PBEsol gives S₂Se₆SiSn₃ (space group P3̄m1, no. 164) (in the Sn₃GeS₂Se₆ lattice) a theoretical band gap E_g of 0.21 eV.

PBE0@PBE gives As₂O₈SiW (space group Pm, no. 6) a theoretical band gap E_g of 4.37 eV.

LDA predicts that CoNi₂Pd (space group P6̄m2, no. 187) has a theoretical band gap E_g of 0.00 eV.

rVV10 predicts that Bi₂GeS₂Te₂ (space group R3m, no. 160) (P = 0.5 GPa) has a theoretical band gap E_g of 0.16 eV.

revPBE predicts that Ta3CN2 (space group Amm2) (+1.5% biaxial strain in the (010) plane) has a theoretical band gap E_g of 0.00 eV.

SCAN predicts that Cs₂MgO₆S₂ (space group R3̄m, no. 166) has a theoretical band gap E_g of 5.37 eV.

rev-vdW-DF2 gives CGeSiSn (space group P3m1, no. 156) (P = 1 GPa) a theoretical band gap E_g of 0.00 eV.

revTPSS gives Ca₂SbSn (space group Amm2, no. 38) a theoretical band gap E_g of 0.00 eV.

HSE06@PBE gives potassium hexafluoromolybdate(III) (space group Fm3̄m, no. 225) a theoretical band gap E_g of 3.00 eV.

PBE predicts that Ge₂HfO₈Zr (space group P4̄m2, no. 115) has a theoretical band gap E_g of 3.07 eV.

HSEsol gives niobium phosphide (space group I4₁md, no. 109) (remark: doubtful: the step to a band edge, which was taken from another method's bands, may not hold here) a theoretical band gap E_g of 0.00 eV. Measurements on NbP (I41md) find a band gap of 0 eV (a metal, no gap).

HSE06@PBE gives CuPt-ordered GaAlAs2 (space group R3m) (+2.4% biaxial strain in the (0001) plane) a theoretical band gap E_g of 0.85 eV.

HSEsol predicts that Al₃GaO₆ (space group R3, no. 146) (P = 12 GPa) has a theoretical band gap E_g of 7.20 eV. Experiment gives Al3GaO6 (alloy, R-3c) a band gap of 7.88 eV (film, XPS energy-loss onset).

PBEsol predicts that 2H-CuInO2 (space group P63/mmc) (+2% uniaxial strain along [0001]) has a theoretical band gap E_g of 0.23 eV.

HSE06@PBE predicts that S₃SeSn₂ (space group P3m1, no. 156) (biaxial ε_∥ = -0.75%, (0001) plane) has a theoretical band gap E_g of 1.13 eV.

SCAN predicts that CdS₅SeZn₅ (space group P3m1, no. 156) (biaxial ε_∥ = +2%, (112̄0) plane) has a theoretical band gap E_g of 1.40 eV.

PBE+D2 gives Mg₃O₄Zn (space group P4/mmm, no. 123) (ε_[001] = -2.4%, uniaxial) a theoretical band gap E_g of 2.64 eV.

r2SCAN+D4 predicts that selenium (space group P3₁21, no. 152) (remark: doubtful: it relaxed to a cell whose proportions differ from the given one's by over 8%) has a theoretical band gap E_g of 1.15 eV. In the lab, it shows a band gap of 1.8 eV (grey (trigonal)).

PBEsol predicts that zinc blende tungsten mononitride (P = 8 GPa) has a theoretical band gap E_g of 0.00 eV.

HSE06 predicts that As₅O₉Tl₃ (space group P31m, no. 157) has a theoretical band gap E_g of 4.10 eV.

revTPSS predicts that In (space group Im-3m) has a theoretical band gap E_g of 0.00 eV. Measurements on In (I4/mmm) find a band gap of 0 eV (a metal, no gap).

PBE gives GeSi3O8 (space group Immm) (+1.5% shear strain between [010] and [001]) a theoretical band gap E_g of 3.40 eV.

r2SCAN gives ClFK₂ (space group P4/mmm, no. 123) a theoretical band gap E_g of 5.62 eV.

HSE06 gives AlN₆Sc₄Y (space group Pm, no. 6) (under +3.6% shear between [001] and [010]) a theoretical band gap E_g of 1.14 eV.

HSE06@PBE gives Al₂N₃Y (space group Cmc2₁, no. 36) (ε_[010] = +2%, uniaxial) a theoretical band gap E_g of 3.68 eV.

rev-vdW-DF2 gives BiNbTe₄ (space group P2₁/m, no. 11) a theoretical band gap E_g of 0.00 eV.

PBEsol predicts that L10 FePd (space group P4/mmm, no. 123) has a theoretical band gap E_g of 0.00 eV.

PBEsol predicts that titanium orthosilicate (space group F4̄3m, no. 216) has a theoretical band gap E_g of 4.17 eV.

r2SCAN+D3(BJ) predicts that 2H-copper gallium oxide has a theoretical band gap E_g of 1.36 eV. In the lab, CuGaO2 (phase not stated) shows an optical gap of 3.6 eV (direct absorption edge, at F and L points).

optB88-vdW predicts that GeTi (space group P6₃/mmc, no. 194) has a theoretical band gap E_g of 0.00 eV.

GW (G0W0@LDA) predicts that MoSe₂Te₂W (space group P6̄m2, no. 187) (remark: doubtful) has a theoretical band gap E_g of 1.03 eV.

vdW-DF-cx predicts that GeO₄Si (space group C2, no. 5) (biaxial ε_∥ = -1.2%, (001) plane) has a theoretical band gap E_g of 4.15 eV.